Calculated properties

GFN1-xTB (tight binding) predicts that Si4C3Sn in Pm has a mean atomic volume of 13.7 Å^3/atom. SevenNet-0 (machine-learned potential) gives CoNi2Si6 in Immm a mean atomic volume of 13.2 Å^3/atom. In experiments on NaNbO3 (R3c), the volume is 11.93 Å³/atom (84 K, diffraction). PBE gives rhombohedral sodium niobium oxide in R3c a mean atomic volume of 12.4 Å^3/atom. Measurements on WSi2 (I4/mmm) find a volume of 13.48 Å³/atom (diffraction). PBEsol gives tetragonal tungsten disilicide a mean atomic volume of 13.4 Å^3/atom. rigid-ion Morse (force field) gives BaSrZr2O6 in Imm2 a mean atomic volume of 14.5 Å^3/atom. MACE-MPA-0+D3(BJ) (machine-learned potential) gives ordered YIn0.5Ga0.5O3 in R3 a mean atomic volume of 13.0 Å^3/atom. PET-MAD-S 1.6 (machine-learned potential) predicts that SnPbSTe in Cm has a mean atomic volume of 30.1 Å^3/atom. r2SCAN gives CuNiSeS in P3m1 a mean atomic volume of 17.0 Å^3/atom. PET-OMAD-S (machine-learned potential) predicts that CuAu-I ordered InGaAs2 in P-4m2 has a mean atomic volume of 25.4 Å^3/atom. PBEsol predicts that Hg4Mg3Zn3S4Te6 in Pm has a mean atomic volume of 28.3 Å^3/atom. In the lab, B6O (R-3m) shows a volume of 7.34 Å³/atom (diffraction). PBEsol gives B6O (boron suboxide) in R-3m a mean atomic volume of 7.3 Å^3/atom. LAK gives AgLiS in F-43m a mean atomic volume of 18.9 Å^3/atom. PET-MAD-S 1.6 (machine-learned potential) gives HfSiC2 in R3m a mean atomic volume of 13.1 Å^3/atom. MACE-MPA-0 (machine-learned potential) predicts that CoAg in R-3m has a mean atomic volume of 14.6 Å^3/atom. MACE-MPA-0 (machine-learned potential) predicts that Ta2NbGe3Si3 in C2 has a mean atomic volume of 15.3 Å^3/atom. PET-OMAD-S (machine-learned potential) gives GaAlNAs in R3m a mean atomic volume of 16.5 Å^3/atom. MACE-MPA-0 (machine-learned potential) gives Hf2ZrVN4 in Cmmm a mean atomic volume of 11.2 Å^3/atom. PBE gives δ-Al3Ni2 in P-3m1 a mean atomic volume of 13.9 Å^3/atom. PET-OMat-S (machine-learned potential) predicts that VMoNi4 in C2/m has a mean atomic volume of 11.8 Å^3/atom. rev-vdW-DF2 predicts that Sb3GaSeS3Te2 in Cm has a mean atomic volume of 26.6 Å^3/atom. PET-OMAD-S (machine-learned potential) predicts that SrMgCuSb2 in P3m1 has a mean atomic volume of 26.7 Å^3/atom. rev-vdW-DF2 predicts that Si3H in P-3m1 has a mean atomic volume of 18.1 Å^3/atom. PET-OMat-S (machine-learned potential) predicts that Fe2ZnGe in P4/mmm has a mean atomic volume of 12.1 Å^3/atom. PBEsol gives CoAl in P-6m2 a mean atomic volume of 11.9 Å^3/atom. PET-OMAD-S (machine-learned potential) predicts that ordered Hg0.8Zn0.2Te in P1 has a mean atomic volume of 33.2 Å^3/atom. PBEsol gives RuPt in P-6m2 a mean atomic volume of 14.2 Å^3/atom. When NbAs2 (C2/m) is measured, the volume is 18.01 Å³/atom (295 K, diffraction). MACE-MPA-0 (machine-learned potential) gives NbAs2 (niobium diarsenide) in C2/m a mean atomic volume of 18.1 Å^3/atom. In experiments on SiO2 (Cc), the volume is 14.74 Å³/atom (diffraction). PET-OMat-S (machine-learned potential) gives SiO2 (silicon dioxide) in Cc a mean atomic volume of 15.7 Å^3/atom. PET-MAD-S 1.6 (machine-learned potential) predicts that NaNbSeS in P-6m2 has a mean atomic volume of 19.1 Å^3/atom. PBEsol gives ordered CaHf0.25Zr0.75Te3 in P-1 a mean atomic volume of 29.7 Å^3/atom. Experimentally, MgTiO3 (R-3) has a volume of 10.25 Å³/atom (diffraction). PBE+U predicts that lithium niobate-type magnesium metatitanate has a mean atomic volume of 10.7 Å^3/atom. Experimentally, Hf3N4 (I-43d) has a volume of 10.75 Å³/atom (diffraction). revPBE predicts that Hf3N4 (hafnium(IV) nitride) in Fd-3m has a mean atomic volume of 13.5 Å^3/atom.